Computed values

Task: estimate the HSEsol result for tetragonal Ru4V3Zr (P4/mmm) (remark: doubtful).
Answer: volume 14 Å³ per atom

Task: estimate the DFT-r2SCAN result for rhombohedral Br6Na2SnSr (R3).
Answer: volume 33 Å³ per atom

Task: estimate the vdW-DF3-opt1 result for stannite Cu2Se4SnZn (remark: doubtful: it includes the strain energy of another functional's geometry).
Answer: formation energy -0.3 eV per atom
Experiment gives Cu2Se4SnZn (I-4) a formation enthalpy of -392 kJ/mol, or -0.5079 eV/atom (calorimetry of direct synthesis from the elements).

Q: What does SOGGA give for LaCoSi (P4/nmm)?
A: The density of states within about 0.2 eV of the Fermi level is 0.506 states/eV per atom, the spin polarisation near the Fermi level is 36.97 % and the largest spin moment on one atom is 0.347 μB.

Q: What does N12 give for orthorhombic Pb3Si3Sn2 (Amm2) (remark: doubtful: the cell and its end members may not have kept one structure)?
A: The energy of mixing from Sn5Si3 and Pb5Si3 in the Amm2 structure is 66.11 meV/atom.

Task: estimate the N12 result for ZrNbZn (I4mm) (remark: without LO-TO splitting).
Answer: highest zone-center phonon 202 cm⁻¹

Task: estimate the SevenNet-0 (machine-learned potential) result for tetragonal Ba2I2MgTe2 (I4/mmm) (remark: without LO-TO splitting).
Answer: highest zone-center phonon 241 cm⁻¹

Q: What does PET-OMat-S (machine-learned potential) give for monoclinic ordered Sr0.75Ca1.25As (C2)?
A: The formation energy is -0.9 eV per atom.

Q: What does DFT-PBEsol give for hexagonal AlAsCaO (P6_3mc) (remark: without LO-TO splitting)?
A: The highest zone-center phonon is 772 cm⁻¹.

Q: What does SOGGA give for tetragonal SSbSc (P4/nmm) (remark: without LO-TO splitting)?
A: The highest zone-center phonon is 329 cm⁻¹.

Task: estimate the DFT-r2SCAN result for tetragonal Ga2N4ZnZr (I-4).
Answer: electron effective mass 0.40 electron masses

Task: estimate the DFT-r2SCAN result for triclinic ordered ZnSn0.5Si0.5As1.5P0.5 (P1).
Answer: lowest optical phonon at the zone centre (negative if imaginary) 77.13 cm⁻¹

Q: What does DFT-r2SCAN give for trigonal Ti2W (P-3m1)?
A: The density of states within about 0.2 eV of the Fermi level is 1.332 states/eV per atom, the mean Fermi velocity is 2.895 10⁵ m/s, the Drude plasma energy (mean over directions) is 5.201 eV, the Drude plasma energy (in the basal plane) is 4.426 eV, the Drude plasma energy (along c) is 6.480 eV and the resistivity times mean free path, ρλ (mean over directions) is 7.090 10⁻¹⁶ Ω m².

Task: estimate the DFT-PBEsol result for orthorhombic AgAl4Y (Immm).
Answer: density of states within about 0.2 eV of the Fermi level 0.408 states/eV per atom, shear modulus (Hill average) 32.64 GPa, Young's modulus (Hill average) 84.90 GPa, Drude plasma energy (mean over directions) 4.980 eV, resistivity times mean free path, ρλ (mean over directions) 14.17 10⁻¹⁶ Ω m² and Poisson's ratio (Hill average) 0.301

Task: estimate the DFT-PBEsol result for orthorhombic Ag5Cr (Cmmm).
Answer: transverse speed of sound in a polycrystal 1.952 km/s and elastic Debye temperature 256.8 K

Task: estimate the PET-OMat-S (machine-learned potential) result for Pt3CuAl2 (P3m1).
Answer: lowest optical phonon at the zone centre (negative if imaginary) 19.97 cm⁻¹

Task: estimate the DFT-r2SCAN result for Ag2In2Se3S (Pm) (+2% uniaxial strain along [010]) (remark: without LO-TO splitting).
Answer: highest zone-center phonon 340 cm⁻¹

Task: estimate the DFT-r2SCAN result for cubic MoRuTi2 (Fm-3m).
Answer: density of states within about 0.2 eV of the Fermi level 0.924 states/eV per atom, mean Fermi velocity 4.831 10⁵ m/s, shear modulus (Hill average) 65.72 GPa, Young's modulus (Hill average) 178.1 GPa, elastic constant C11 340.4 GPa and elastic constant C12 137.5 GPa

Q: What does DFT-r2SCAN give for tetragonal AlIn6N7 (I-4m2) (remark: doubtful: the gap is so narrow that the bands may be inverted)?
A: The hole mass (harmonic mean over directions) is 0.093 m_e.

Task: estimate the DFT-PBEsol result for SbAl3As4 (P3m1).
Answer: volume 25 Å³ per atom

Q: What does DFT-PBEsol give for Au3Rh (Pm-3m) (remark: doubtful)?
A: The density of states within about 0.2 eV of the Fermi level is 0.899 states/eV per atom.

Q: What does DFT-HSE06 give for hexagonal CuRu5 (P-62m) (in the unit cell of Ru5Pt)?
A: The density of states within about 0.2 eV of the Fermi level is 0.681 states/eV per atom.

Q: What does PET-OMat-S (machine-learned potential) give for tetragonal HfYZr2 (P4/mmm)?
A: The shear modulus (Hill average) is 29.87 GPa, the Young's modulus (Hill average) is 78.33 GPa, the elastic constant C11 is 100.2 GPa, the elastic constant C12 is 53.88 GPa, the elastic constant C13 is 54.58 GPa and the elastic constant C33 is 96.25 GPa.

Q: What does MS-PBEl give for Heusler Co2GaMn (Fm-3m)?
A: The magnetic moment is 1.0 μB per atom.
Experiment gives Co2GaMn (Fm-3m) a saturation moment per atom of 1.01 μB (L21, spontaneous magnetisation at 4.2 or 5 K).

Task: estimate the BLYP result for PtAgCu2 (P2/m).
Answer: formation energy 0.0 eV per atom

Q: What does PET-OMat-S (machine-learned potential) give for Sc2TiNbO7 (Cm)?
A: The volume is 14 Å³ per atom.

Q: What does DFT-HSE06 give for orthorhombic NScV2 (Cmmm)?
A: The formation energy is -0.8 eV per atom.

Task: estimate the SG4 result for rhombohedral N4Nb3Zr3 (R32) (in the unit cell of Zr3Mo3N4).
Answer: density of states within about 0.2 eV of the Fermi level 0.500 states/eV per atom

Q: What does Stillinger-Weber (force field) give for trigonal SZn (P3m1) ((10-10) plane strained biaxially by -1%)?
A: The volume is 20 Å³ per atom.
Measurements on unstrained SZn (16-layer polytype, P63mc) find a volume of 19.78 Å³/atom (diffraction).

Task: estimate the HSE06+D3 result for trigonal F2O6P2S (P-3).
Answer: computed smallest direct gap 4.827 eV

Q: What does r²SCAN+D3(BJ) give for tetragonal ordered LiIn0.5Al0.5S2 (I-4)?
A: The volume is 21 Å³ per atom.

Task: estimate the MACE-MPA-0 (machine-learned potential) result for tetragonal CuNi2Ta (P4/mmm).
Answer: volume 13 Å³ per atom